GeGa₂Te₄ in R3̄m, #166, +1.6% biaxial strain in the (0001) plane by rev-vdW-DF2 → atomic volume 27 A^3/atom
ordered InP₀.₇₅As₀.₂₅ in Amm2, #38 by DFT (PBE) → atomic volume 27 A^3/atom
In5P3Sb2 in Cm, +1.2% biaxial strain in the (001) plane by DFT (PBEsol) → atomic volume 29 A^3/atom
ordered Mg₀.₅Cd₀.₅S in P3m1, #156 by DFT (PBE) → atomic volume 25 A^3/atom
MoP₂ in C2/m, #12, -1% uniaxial strain along [010] by MACE-MPA-0 (machine-learned potential) → atomic volume 15 A^3/atom
K₂AgF₄ in I4/mmm, #139, +1.5% biaxial strain in the (110) plane by PET-MAD-S 1.6 (machine-learned potential) → atomic volume 18 A^3/atom [experimental value: unstrained K2AgF4 (Cmce): volume = 17.95 Å³/atom (200 K, diffraction)]
A15 Nb₃Sn by DFT (PBE) → atomic volume 19 A^3/atom [experimental value: volume = 18.42 Å³/atom (diffraction)]
RbBiZr₂O₆ in P4/mmm, #123 by MACE-MPA-0+D3(BJ) (machine-learned potential) → atomic volume 15 A^3/atom
SrSnNb2O6 in P4/mmm by vdW-DF-C09 → atomic volume 13 A^3/atom
Y3BiO4Se2 in Amm2, -0.5% biaxial strain in the (010) plane by r²SCAN+rVV10 → atomic volume 17 A^3/atom
Sr₂AgCrO₄ in P4/mmm, #123 by DFT (PBE) (remark: not the ground state) → atomic volume 15 A^3/atom
KBiO₂ in R3̄m, #166, at 7.5 GPa by PBE+D3 → atomic volume 16 A^3/atom [experimental value: KBiO2 (C2/c) at ambient pressure: volume = 18.92 Å³/atom (diffraction)]
TiSi₂O₆ in C222, #21 by DFT (PBE) → atomic volume 16 A^3/atom
Pt2SnSi in Pmc21 by DFT (PBE) → atomic volume 18 A^3/atom
ZnSiBi₂ in P3m1, #156 by DFT (PBEsol) → atomic volume 31 A^3/atom
α2-Ti₃Al, +1% uniaxial strain along [0001] by PET-OMAD-S (machine-learned potential) → atomic volume 16 A^3/atom [experimental value: unstrained Ti3Al (P63/mmc): volume = 16.72 Å³/atom (300 K, diffraction)]
BaSrTi₂O₆ in P4mm, #99 by DFT (PBEsol) → atomic volume 12 A^3/atom
cubic K₂Sn₂O₃, +1.6% biaxial strain in the (111) plane by DFT (PBEsol) → atomic volume 21 A^3/atom [experimental value: unstrained K2Sn2O3 (R-3m): volume = 21.28 Å³/atom (diffraction)]
TaWCo₆ in P6̄m2, #187, -1.2% uniaxial strain along [11-20] by EAM (force field) → atomic volume 12 A^3/atom
Ti₃WIrCu₅ in Amm2, #38, at 2 GPa by DFT (PBEsol) → atomic volume 13 A^3/atom
LiSn3O4 in Cmmm, at 20 GPa by PET-OMat-S (machine-learned potential) → atomic volume 12 A^3/atom
KRbSn₂O₃ in R3̄m, #166, +0.8% biaxial strain in the (0001) plane by PET-MAD-S 1.6 (machine-learned potential) → atomic volume 23 A^3/atom
CsNaH₂O₂ in Pm, #6 by MACE-MPA-0 (machine-learned potential) (remark: doubtful: it relaxed to a cell whose proportions differ from the given one's by over 8%) → atomic volume 20 A^3/atom
WTi₃Si₄ in Pm, #6, +0.5% uniaxial strain along [100] by DFT (PBEsol) → atomic volume 14 A^3/atom